{"formula": "F48Mo7Ta", "sg": "#71", "xc": "HSE06+D3", "calculated E_g^dir [eV]": 0.99, "theoretical density [g/cm^3]": 2.85, "energy above the convex hull of competing phases [meV atom⁻¹]": 60}
{"formula": "BaSrGdNbO6", "sg": "P21", "case": "(001) surface", "xc": "r2SCAN+rVV10", "E_surf [J m-2]": 1.19}
{"formula": "CuGaHgTe3", "sg": "#8", "xc": "r2SCAN+rVV10", "degree of elongation of the equilibrium particle shape": 1.11, "Wulff shape flatness": 1.02, "Wulff area ratio A_{hkl}/A_total for the dominant form [%]": 25, "surface energy weighted by Wulff facet area fractions [J m-2]": 0.415, "formation energy of a 5-nanometer particle [eV atom⁻¹]": -0.158, "sphericity of the Wulff shape": 0.92}
{"formula": "cubic dititanium carbide", "xc": "r2SCAN+rVV10", "magnetic moment per atom [μB per atom]": 0.00}
{"formula": "FeMn3", "sg": "#47", "case": "(110) surface plane", "xc": "DFT (r2SCAN)", "electron work function [eV]": 4.53}
{"formula": "Br7Nb3S", "sg": "#156", "xc": "r2SCAN+rVV10", "atomic volume [Å3/atom]": 25.2}
{"formula": "Ge6Rh4Sr", "sg": "#121", "xc": "DFT (r2SCAN)", "atomic volume [Å3/atom]": 17.9}
{"formula": "defect chalcopyrite mercury gallium selenide", "xc": "r2SCAN, with the LDA for the positron", "positron bulk lifetime τ_b [ps]": 243}
{"formula": "Tm2(CN2)3", "sg": "C2/m", "xc": "DFT (r2SCAN)", "modulus of elasticity in shear [GPa]": 52, "Young modulus [GPa]": 136}
{"formula": "Ag2Al2SSe3", "sg": "#5", "xc": "DFT (r2SCAN)", "shallow-donor binding energy in the hydrogenic effective-mass approximation [meV]": 39.4, "effective donor Bohr radius a_D [angstrom]": 22.0, "static relative permittivity ε_r screening a point charge": 8.3}
{"formula": "BaRhSn4", "sg": "#63", "xc": "r2SCAN+rVV10", "modulus of elasticity in shear [GPa]": 28, "Young modulus [GPa]": 73}
{"formula": "GeO6TeZn", "sg": "#149", "case": "(0001) surface plane", "xc": "DFT (r2SCAN)", "valence band maximum below the vacuum level [eV]": 7.89}
{"formula": "zinc metasilicate ilmenite", "xc": "DFT (r2SCAN)", "modulus of elasticity in shear [GPa]": 77, "Young modulus [GPa]": 206}
{"formula": "orthorhombic BaF2", "sg": "Pnma", "xc": "r2SCAN+rVV10", "magnetic moment per atom [μB per atom]": 0.00}
{"formula": "PbAc4Se3", "sg": "I4/mmm", "xc": "r2SCAN+rVV10", "degree of elongation of the equilibrium particle shape": 1.06, "Wulff shape flatness": 1, "surface energy weighted by Wulff facet area fractions [J m-2]": 0.683, "formation energy of a 5-nanometer particle [eV atom⁻¹]": -1.638}
{"formula": "inverse perovskite GeOSr3", "sg": "#62", "xc": "DFT (r2SCAN)", "magnetic moment per atom [μB per atom]": 0.00}
{"formula": "AgBC4N4 (silver tetracyanoborate)", "sg": "#215", "expt.": "density = 1.964 g/cm³ (cubic, X-ray density)", "xc": "hybrid DFT (HSE06)", "calculated E_g^dir [eV]": 6.21, "calculated SOC-corrected band gap [eV]": 5.96, "theoretical density [g/cm^3]": 1.91, "energy above the convex hull of competing phases [meV atom⁻¹]": 583}
{"formula": "BaCu2SnS4 (CBTS)", "sg": "#152", "xc": "hybrid DFT (HSE06)", "atomic volume [Å3/atom]": 23.4}
{"formula": "Ni7O21Sr9", "sg": "#167", "xc": "r2SCAN+U", "atomic volume [Å3/atom]": 12.5}
{"formula": "Ru4U2Y3", "sg": "#12", "xc": "DFT (r2SCAN)", "atomic volume [Å3/atom]": 22.1}
{"formula": "Zn2Zr13", "sg": "#2", "case": "(111) surface plane", "xc": "DFT (r2SCAN)", "E_surf [J m-2]": 1.77}
{"formula": "MgNb2Ru3", "sg": "#164", "case": "(0001) surface plane", "xc": "DFT (r2SCAN)", "electron work function [eV]": 3.81}
{"formula": "O4PbTi", "sg": "#109", "xc": "hybrid DFT (HSE06)", "calculated E_g^dir [eV]": 2.52}
{"formula": "Rb2Mg2S3", "sg": "C2/m", "xc": "DFT (r2SCAN)", "heat of formation [eV atom⁻¹]": -1.55}
{"formula": "Co5Fe2", "sg": "#12", "case": "(31-1) surface plane", "xc": "DFT (r2SCAN)", "E_surf [J m-2]": 2.56}
{"formula": "Ca2O12Sc6Sr", "sg": "#147", "xc": "r2SCAN+rVV10", "energy separation to the next conduction band at the CBM [eV]": 0.89, "smallest energy separation to the next band among states near the valence band maximum [eV]": 0.00, "lowest hole effective mass in any crystal direction [mₑ]": 2.66, "highest hole effective mass in any crystal direction [mₑ]": 4.64, "splitting between the spin-up and spin-down valence band maxima [eV]": 0.00, "splitting between the top two valence bands at the VBM [eV]": 0.00}
{"formula": "wurtz-kesterite Li2S4SnZn", "expt.": "band gap = 2.87 eV (powder, diffuse reflectance)", "xc": "hybrid DFT (HSE06)", "calculated bandgap [eV]": 3.37}
{"formula": "CoV8", "sg": "#139", "xc": "DFT (r2SCAN)", "atomic volume [Å3/atom]": 12.8}
{"formula": "CoGa12Y4", "sg": "#229", "xc": "DFT (r2SCAN)", "atomic volume [Å3/atom]": 18.2}
{"formula": "beta-bismuth tantalate", "expt.": "BiTaO4 (Pnna): volume = 13.72 Å³/atom (diffraction)", "xc": "DFT (r2SCAN)", "atomic volume [Å3/atom]": 13.6}
{"formula": "MoNbNi6", "sg": "#25", "xc": "DFT (r2SCAN)", "bulk modulus B_0 [GPa]": 243}
{"formula": "Na2Te2O5 (sodium ditellurite)", "sg": "#15", "expt.": "Na2Te2O5 (amorphous): density = 4.2 g/cm³", "xc": "DFT (r2SCAN)", "theoretical density [g/cm^3]": 4.63, "energy above the convex hull of competing phases [meV atom⁻¹]": -2, "energy of cohesion [eV atom⁻¹]": 3.77}